Calculated properties

At the HSE06@PBE level, a 2D sheet of Al5InTeSe3S2 (remark: doubtful) shows an ionization potential of 5.92 eV. According to HSE06@PBE, the (100) surface of orthorhombic Bi2Se3 (17.5-Å-thick slab) has an ionization potential of 5.72 eV. According to r²SCAN+rVV10, a 2D sheet of ScSbSeTe2 has an ionization potential of 5.34 eV. At the DFT (PBEsol) level, the (100) surface of orthorhombic Ga2AlSb3 in Imm2 (8.7-Å-thick slab) shows an ionization potential of 4.65 eV. According to r²SCAN+D3(BJ), the (001) surface of Hg in Im-3m (7.6 Å film) has an ionization potential of 5.39 eV. According to SCAN, the (10-10) surface of wurtzite AlN in P63mc (10.8 Å film) has an ionization potential of 5.88 eV. Experiment gives AlN (P63mc) an ionisation energy of 9.5 eV (air-exposed epitaxial film, unchanged after sputter and anneal, synchrotron ARUPS). According to DFT (PBE), the (001) surface of cubic InAs in Pa-3 (7.5-Å-thick slab) (remark: doubtful: the cells may differ in a second way, such as a distortion that only some of them made, so their differences needn't come from the stated change) has an ionization potential of 5.10 eV. Experiment gives InAs (F-43m) an ionisation energy of 5.3 eV (photoemission threshold). According to HSEsol, the (001) surface of sodalite-type MgO (3.8-Å-thick slab) has an ionization potential of 4.60 eV. In experiments on MgO (Fm-3m), the ionisation energy is 6.7 eV (MIES). At the DFT (PBEsol) level, the (010) surface of β-LiAsSe2 (13.5-Å-thick slab) shows an ionization potential of 5.22 eV. According to DFT (PBE), the (10-10) surface of wurtzite GaSb in P63mc (11.4 Å film) has an ionization potential of 4.51 eV. When GaSb (F-43m) is measured, the ionisation energy is 4.76 eV. At the HSE06@PBE level, the (11-20) surface of 2H-SiGe (5.9 Å layer with hydrogen surface passivation) shows an ionization potential of 5.49 eV. At the PBE+D3(BJ) level, a 2D sheet of monoclinic InS in C2/m (3-layer stack) shows an ionization potential of 5.81 eV. According to PW91, the (100) surface of orthorhombic SrZrO3 in Pnma (8.7-Å-thick slab) has an ionization potential of 5.58 eV. According to DFT-LDA, a 2D sheet of monoclinic SnPtS4 in C2/m (2-layer stack) has an ionization potential of 5.99 eV. At the DFT (PBE) level, the (10-10) surface of Zn3Si2GeN6 in P31m (14.0 Å film) shows an ionization potential of 4.96 eV. At the DFT (PBE) level, the (100) surface of α-PbO2-type GeO2 (6.5-Å-thick slab) shows an ionization potential of 8.40 eV. According to DFT (PBE), the (100) surface of tetragonal Ga2AlSbAs2 in I-4m2 (8.2-Å-thick slab) has an ionization potential of 4.76 eV. According to DFT (r2SCAN), the (001) surface of rock-salt ScN in Fm-3m (18.0-Å-thick slab) has an ionization potential of 3.70 eV. According to DFT (PBEsol), the (11-20) surface of MgScAlO4 in R3m (8.1 Å film) has an ionization potential of 5.68 eV. At the DFT (PBE) level, a sheet of GeCrTe3 shows an ionization potential of 4.96 eV. According to DFT (r2SCAN), a 2D sheet of alpha-GeSe in Pnma (4-layer stack) has an ionization potential of 4.72 eV. Experiment gives GeSe (orthorhombic (GeS-type, Pnma)) an ionisation energy of 5.47 eV (photoemission). According to DFT (PBE), the (100) surface of tetragonal RbTlO in P4/nmm (7.6-Å-thick slab) has an ionization potential of 3.54 eV. At the DFT (PBE) level, the (010) surface of monoclinic Sc2TiSiO7 in Cm (4.3-Å-thick slab) shows an ionization potential of 5.26 eV. According to DFT (PBE), the (010) surface of M-YTaO4 (16.6-Å-thick slab) has an ionization potential of 7.08 eV. According to DFT (PBEsol), the (10-10) surface of wurtzite ZnSe in P6_3mc (10.3-Å-thick slab) has an ionization potential of 5.66 eV. Experiment gives ZnSe (F-43m) an ionisation energy of 6.7 eV (approximate). According to HSE06+D3(BJ)-ATM, the (11-20) surface of rhombohedral GaIn3As4 in R3m (8.6-Å-thick slab) has an ionization potential of 5.32 eV. At the DFT (PBEsol) level, the (11-20) surface of rhombohedral GeSiCSn in R3m (7.5-Å-thick slab) shows an ionization potential of 4.55 eV. At the hybrid DFT (HSE06) level, the neutral Bi_Te defect (6-fold site) in a sheet of Bi2Te3 (35-atom host supercell) shows an ionization potential of 5.58 eV. At the r²SCAN+D3(BJ) level, a 2D sheet of rhombohedral BiAsSe2Te in R3m (2-layer stack) (remark: doubtful) shows an ionization potential of 5.65 eV. According to DFT-LDA, the (100) surface of orthorhombic MnSeO3 in Pnma (9.0-Å-thick slab) (remark: not the ground state) has an ionization potential of 5.50 eV. According to r²SCAN+rVV10, a 2D sheet of rhombohedral SnHfO3 in R-3 (2-layer stack) has an ionization potential of 5.29 eV. According to DFT (r2SCAN), the (010) surface of orthorhombic LiInSe2 (12.6-Å-thick slab) has an ionization potential of 6.31 eV.